Calculated properties

At the r2SCAN meta-GGA level, a nanosheet of GeTe (-1% in-plane biaxial strain) shows a computed E_g^dir of 0.964 eV.
At the GGA-PBEsol level, ordered Mg0.5Cd0.25Zn0.25Se [P3m1] shows a computed electronic band gap of 1.2 eV.
At the DFT-LDA level, ordered Sc0.5Al0.5N [P4/mmm] shows a heat of formation of -1.8 eV/atom.
According to GGA-PBE, Hf2O8TaZr [Pmm2] has a volume per atom of 11 Å³ per atom.
According to PET-OMat-S (machine-learned potential), InScAl2N4 [P-42m] has a volume per atom of 13 Å³ per atom.
At the PBE+rVV10L level, Nb2Mo2SSe7 [P3m1] (+1.6% uniaxial strain along [1-100]) shows a DOS near E_F (about ±0.4 eV) of 0.383 states/eV per atom.
Measurements on InP (F-43m) find a volume of 25.41 Å³/atom (diffraction). At the SCAN level, wurtzite InP [P63mc] shows a volume per atom of 25 Å³ per atom.
According to r2SCAN+rVV10, N5Nb2Ti3 [R-3m] (remark: doubtful: it includes the strain energy of another functional's geometry) has a heat of formation of -1.7 eV/atom.
According to PET-MAD-S 1.6 (machine-learned potential), CGe2Pb9 [P3m1] has a lowest zone-center optical phonon frequency (negative if imaginary) of 12.82 1/cm.
According to GGA-PBE, C2HfSi [P-4m2] has a single-crystal elastic constant C44 of 25.54 GPa.
At the SevenNet-0 (machine-learned potential) level, Nd2O4Zn [I4/mmm] shows a volume per atom of 14 Å³ per atom.
At the PW91 level, Cl6CsGe2Tl [P4/mmm] (remark: doubtful: the result may have an error that comes from the set-up or the analysis) shows an effective mass of electrons of 0.14 m_0.
According to PBE+D3(BJ), SnSi4C5 [P3m1] (+1.5% uniaxial strain along [11-20]) has a reciprocal of the direction-averaged inverse hole effective mass of 0.621 m_0, a total energy per atom referenced to zero strain of 3.119 meV atom⁻¹ and a σ (uniaxial, tension positive) of 5.788 GPa.
At the r2SCAN meta-GGA level, ordered Si0.5Ge0.5 [P6_3/mmc] (remark: doubtful) shows a DOS near E_F (about ±0.2 eV) of 0.322 states/eV per atom.
At the HSE06@PBE level, Mg3Pb3S5Se [P3m1] shows a computed electronic band gap of 0.9 eV.
At the PET-MAD-S 1.6 (machine-learned potential) level, Al2Ga2O8Si [C2/m] ((001)-plane biaxial strain: -0.8%) shows a volume per atom of 10 Å³ per atom.